PET-OMat-S (machine-learned potential) run on Ta3NbC4 [Pmm2] finished: average volume per atom = 11.6 Å³/atom
PBEsol run on scandium orthoaluminate [R-3], R3 ordering, 36% unlike pairs finished: average volume per atom = 10.1 Å³/atom [observed: ScAlO3 (Pnma): volume 9.30 Å³/atom (293 K, diffraction)]
LDA run on GaAlN2 [P3m1] finished: c33 = 401.4 GPa, c44 = 101.8 GPa, Poisson's ratio νH in the Hill approximation = 0.255, Vickers hardness HV from an empirical formula = 17.86 GPa, longitudinal sound speed in the polycrystalline material = 8.620 km/s, transverse wave speed cT in a polycrystalline solid = 4.944 km/s
PBE+D3(BJ) run on CuTe2Br [P21/c], using the CuTe2I cell parameters finished: mean distance to the closest neighbouring atom = 2.535 Å, average distance from the Br site to its 2 nearest neighbors = 2.520 Å
PET-OMAD-S (machine-learned potential) run on Mg2HgSeTe2 [I-4m2] finished: average volume per atom = 31.2 Å³/atom
PBE run on CaPbTi2O6 [I-42m] (remark: doubtful) finished: reciprocal of the direction-averaged inverse hole effective mass = 0.960 m_e
PET-OMAD-S+D3(BJ) (machine-learned potential) run on epsilon-indium(II) selenide, (0001)-plane biaxial strain: -1% finished: average volume per atom = 27.0 Å³/atom
GFN1-xTB (tight binding) run on WMo3S8 [P-6m2], -1.5% axial strain in the [11-20] direction (remark: doubtful: it relaxed to a cell whose proportions differ from the given one's by over 8%) finished: average volume per atom = 17.4 Å³/atom
PET-OMat-S (machine-learned potential) run on CoPtNi2Si4 [Pm] finished: average volume per atom = 12.9 Å³/atom
RPBE run on Sr2PbTiO6 [I4/m] (remark: doubtful) finished: reciprocal of the direction-averaged inverse hole effective mass = 2.372 m_e
PET-OMAD-S (machine-learned potential) run on In4S5Se [C2] finished: E_f = -0.55 eV atom⁻¹
MACE-MPA-0 (machine-learned potential) run on CdHg2Te3 [Imm2], (001)-plane biaxial strain: -2.4% finished: average volume per atom = 36.2 Å³/atom